DFT results

ordered Zr$_{0.25}$Ti$_{0.75}$O$_2$ (Cmmm) was studied in PBEsol, where its lattice parameter a equals 6.557 angstrom, its lattice parameter b equals 6.613 angstrom and its lattice parameter c equals 6.052 angstrom.
Within MACE-MPA-0 (machine-learned potential), NiFe (C2/m) is found to have a cell volume per atom of 11.4 Å³ per atom. As measured, NiFe (P4/mmm) has a volume of 11.49 Å³/atom (diffraction).
GaAs was studied in PBE, where its cell volume per atom equals 24.0 Å³ per atom. As measured, GaAs (F-43m) has a volume of 22.59 Å³/atom (diffraction).
Within PBEsol, the ordered Sn$_{0.5}$Si$_{0.5}$O$_2$(100) surface (Pmn2$_1$) (7.4 Å thin film) is found to have an E$_{vac}$ − E$_{VBM}$ of 6.48 eV.
ordered Ge$_{0.75}$Si$_{0.25}$O$_2$ (P2/m) was studied in HSE06@PBE, where its theoretical bandgap energy equals 3.69 eV.
ScGe2SbSe5 (P3m1) was studied in rev-vdW-DF2, where its cell volume per atom equals 24.1 Å³ per atom.
The (001) surface of C54 TiSi2 (Fddd) (8.5 Å film) was studied in LDA (remark: doubtful: it includes the strain energy of another functional's geometry), where its surface energy σ equals 2.29 J m-2.
ThOs$_2$B$_2$ (Fddd) was studied in r2SCAN, where its D(E) averaged from about 0.4 eV below to about 0.4 eV above E$_F$ equals 0.307 states/eV per atom.